{"formula": "Al2NP", "sg": "R3m", "case": "uniaxially strained by +0.8% along [1-100]", "xc": "HSE06", "theoretical E_gap [eV]": 0.26}
{"formula": "ordered CdS0.5Se0.5", "sg": "P3m1", "case": "-4.5% (0001) biaxial strain", "xc": "GW (G0W0 from PBE)", "theoretical E_gap [eV]": 1.29}
{"formula": "CaZn2P2", "sg": "P-3m1", "case": "-1% uniaxial strain along [0001]", "xc": "HSE06@PBE", "theoretical E_gap [eV]": 1.52}
{"formula": "ordered Sr0.5Ca0.5HfO3", "sg": "Amm2", "xc": "rev-vdW-DF2", "theoretical E_gap [eV]": 3.15}
{"formula": "ordered YIn0.5Ga0.5O3", "sg": "P-6m2", "case": "at 6 GPa", "xc": "LDA", "theoretical E_gap [eV]": 2.42}
{"formula": "RbZnCO3F", "sg": "P-6m2", "case": "cell parameters taken from KZnCO3F", "xc": "TPSS", "theoretical E_gap [eV]": 1.77}
{"formula": "InLiO", "sg": "P4/mmm", "case": "at 5 GPa", "xc": "PBEsol", "theoretical E_gap [eV]": 0.00}
{"formula": "InAlP2", "sg": "P-4m2", "case": "-0.5% uniaxial strain along [001]", "measured": "Al0.5In0.5P (alloy, F-43m): smallest direct gap 2.69 eV (film, 5 K)", "xc": "WC", "theoretical E_gap [eV]": 1.51}
{"formula": "V2WMoTe8", "sg": "Pmm2", "case": "-0.75% biaxial strain in the (010) plane", "xc": "rev-vdW-DF2", "theoretical E_gap [eV]": 0.00}
{"formula": "LaFeAl2O6 (lanthanum iron aluminum oxide)", "sg": "I-42m", "xc": "HSE06", "remark": "not the ground state", "theoretical E_gap [eV]": 2.40}
{"formula": "half-Heusler LuNiSb", "case": "+2.4% (111) biaxial strain", "xc": "PBE0", "theoretical E_gap [eV]": 0.83}
{"formula": "ordered Hf0.25Ti0.75O2", "sg": "Cmmm", "case": "-0.75% (010) biaxial strain", "xc": "PBE", "theoretical E_gap [eV]": 1.93}
{"formula": "InGaSe2", "case": "sheet, +1% biaxial strain in its plane", "xc": "PBE+D3(BJ)", "theoretical E_gap [eV]": 1.60}
{"formula": "anatase-type stannic oxide", "case": "at 9 GPa", "measured": "SnO2 (rutile, P42/mnm) at ambient pressure: band gap 3.54 eV (298 K, direct)", "xc": "HSE06@PBE", "theoretical E_gap [eV]": 3.77}
{"formula": "ordered SnSe0.25Te0.75", "sg": "R-3m", "xc": "PBEsol0", "theoretical E_gap [eV]": 0.24}
{"formula": "ordered In0.8Al0.2P", "sg": "R3m", "case": "uniaxially strained by +1% along [0001]", "measured": "In0.8Al0.2P (P63mc): band gap 1.8 eV (nanostructure, 300 K, broad cathodoluminescence peak assigned to the shell)", "xc": "PBEsol", "theoretical E_gap [eV]": 0.82}